crystal; space group; system; experimental value; theory; remark; computed bandgap [eV]
ordered Zr0.5Ti0.5O2; Cmmm, No. 65; +0.75% uniaxial strain along [001]; unstrained Zr0.5Ti0.5O2 (alloy, Pbcn): band gap = 3.65 eV (diffuse reflectance at room temperature); r2SCAN; -; 2.38
AlBInN3; P3m1, No. 156; on the lattice of GaAlBN3; -; r2SCAN; -; 1.90
ordered Ge0.25Si0.75; P3, No. 143; -; -; PBE; -; 0.41
CdMn4O8; C2/m, No. 12; -; -; PBE; -; 0.00
defect chalcopyrite CdIn2Te4; -; -0.8% uniaxial strain along [001]; unstrained CdIn2Te4 (I-4): band gap = 1.15 eV (293 K, indirect, unpolarized, optical absorption); HSE06; -; 1.58
O5Ta2; Cmmm, No. 65; +2% biaxial strain in the (100) plane; unstrained O5Ta2 (phase not stated): band gap = 4.2 eV (300 K); GW (G₀W₀@PBE); -; 3.26
Pb5SSe2Te2; R3m, No. 160; +2.4% biaxial strain in the (0001) plane; -; optB88-vdW; -; 0.52
ordered Sn0.75Ge0.25O2; C2/m, No. 12; -2.4% uniaxial strain along [010], other dimensions held; -; PBE; -; 1.08
SrZrO3; Pm-3m; on the lattice of SrTiO3; -; r2SCAN0; -; 6.46
GeSi2N4; Pm; -; -; HSE06@PBE; -; 4.99
Mo3S6Te2W; Imm2, No. 44; +3% biaxial strain in the (010) plane; -; r2SCAN+rVV10; doubtful: the gap is so narrow that the bands may be crossed or inverted; 0.11
HfS3Se3Zr2; P3m1, No. 156; -4.5% uniaxial strain along [11-20]; -; LDA (VWN); -; 0.00
MoTe2; -; sheet; -; HSE06@PBE; -; 1.67
NaNbS2; P6_3/mmc, No. 194; -0.75% biaxial strain in the (0001) plane; -; PBE; -; 0.63
SnGe5N8; R-3m; -2.4% biaxial strain in the (11-20) plane; -; r2SCAN; -; 1.92
Fe2LaO6Y; P4/mmm, No. 123; -; -; LDA; -; 0.00
Cd2Cl3P3Ti2; C2/m, No. 12; -; -; LDA; -; 0.24
Lu3NbO7; Cmmm, No. 65; -; Lu3NbO7 (alloy, Fm-3m): band gap = 3.8 eV (absorption edge in optical transmission); PBE; -; 2.56
CN7Nb8; C2/m, No. 12; -; -; r2SCAN; -; 0.00
GeSi3C3Sn; P3m1; at 12 GPa; -; r2SCAN; -; 0.00
AlB2-type B2Ti; -; -; band gap = 0 eV (a metal, no gap); PW91; -; 0.00
AuSbS2; R-3m; -; -; HSE06; -; 0.00
Ta3MoO8; Immm; at 20 GPa; -; r2SCAN; -; 0.00
Si8VW3; P2/m, No. 10; -; -; LDA; -; 0.00